DFT results

## monoclinic Sm3SbO3 (C2/m)
DFT-HSE06 results
remark: doubtful: the k-mesh, or the interpolation on it, may be too coarse
magnetic moment per atom: 2.20 Bohr magnetons per atom

## tetragonal AgNiCo2 (P4mm), (110)-oriented surface, 5.5 Å thick film
GAM results
magnetic moment per atom: 1.07 Bohr magnetons per atom

## MnRuIrGe (F-43m), (110) surface, 8.5 Å film
r2SCAN+rVV10 results
magnetic moment per atom: 0.89 Bohr magnetons per atom

## hexagonal AlCoU (P-62m)
DFT-r2SCAN results
remark: doubtful
magnetic moment per atom: 0.54 Bohr magnetons per atom

## triclinic V2CuO6 (P-1), (110)-oriented surface, 12.8 Å thick film
DFT-HSE06 results
magnetic moment per atom: 0.11 Bohr magnetons per atom

## BaFeN3 (C2/m), (010) surface, 4.4 Å film
DFT-r2SCAN results
magnetic moment per atom: 0.20 Bohr magnetons per atom

## triclinic PtCoMnV (P-1)
DFT-r2SCAN results
remark: doubtful
magnetic moment per atom: 0.70 Bohr magnetons per atom

## tetragonal CoSrNa2O4 (I-4), (100)-oriented surface, 5.7 Å thick film
HISS results
magnetic moment per atom: 0.38 Bohr magnetons per atom

## cubic Zn2PtCo (Fm-3m), (110)-oriented surface, 8.3 Å thick film
DFT-r2SCAN results
magnetic moment per atom: 0.40 Bohr magnetons per atom

## monoclinic Al10Ni4LuGd (C2/m)
DFT-r2SCAN results
magnetic moment per atom: 0.44 Bohr magnetons per atom

## tetragonal Ni3Co2 (I4/mmm), (110)-oriented surface, 6.9 Å thick film
DFT-PBEsol results
magnetic moment per atom: 1.10 Bohr magnetons per atom

## tetragonal PdPt4Fe5 (P4/mmm), (110)-oriented surface, 5.7 Å thick film
DFT-HSE06 results
magnetic moment per atom: 1.90 Bohr magnetons per atom

## Pd3Eu, thin (111)-oriented layer, ca. 7 Å thick
HSE03 results
magnetic moment per atom: 1.70 Bohr magnetons per atom

## tetragonal CoAg2Ca2O2S2 (I4/mmm)
DFT-PBEsol results
magnetic moment per atom: 0.21 Bohr magnetons per atom

## orthorhombic CoSi (Pnma)
DFT-PBEsol results
magnetic moment per atom: 0.07 Bohr magnetons per atom

## Fe4CoNi3Pt4 (Imm2)
GAM results
magnetic moment per atom: 1.51 Bohr magnetons per atom

## FeCoSi (P-62m), (10-10) surface, 5.1 Å film
DFT-HSE06 results
magnetic moment per atom: 1.39 Bohr magnetons per atom

## trigonal MnNaCs2H6 (P-3m1), (11-20)-oriented surface, 12.4 Å thick film
DFT-r2SCAN results
magnetic moment per atom: 0.20 Bohr magnetons per atom

## melilite-type Pr2Be2GeO7
DFT-PBEsol results
remark: not the ground state
magnetic moment per atom: 0.33 Bohr magnetons per atom

## ThCr2Si2-type Fe2TbGe2 (I4/mmm)
HSEsol results
remark: doubtful: the run may have ended in a false, metastable or unconverged electronic or spin state
magnetic moment per atom: 2.26 Bohr magnetons per atom
experiment: saturation moment per atom 1.7 μB (in a saturating field, along c, 2 K, SQUID magnetisation at 70 kOe)

## monoclinic V2HfO6 (C2/m), (110)-oriented surface, 9.7 Å thick film
DFT-HSE06 results
magnetic moment per atom: 0.22 Bohr magnetons per atom

## rhombohedral Zn2Co3Nb2 (R-3m)
DFT-HSE06 results
magnetic moment per atom: 0.14 Bohr magnetons per atom

## monoclinic ULi2Te3 (C2/m), (010)-oriented surface, 6.4 Å thick film
DFT-HSE06 results
magnetic moment per atom: 0.33 Bohr magnetons per atom

## Nb2CoNi3 (P63/mmc), (10-10) surface, 12.3 Å film
DFT-PBEsol results
magnetic moment per atom: 0.11 Bohr magnetons per atom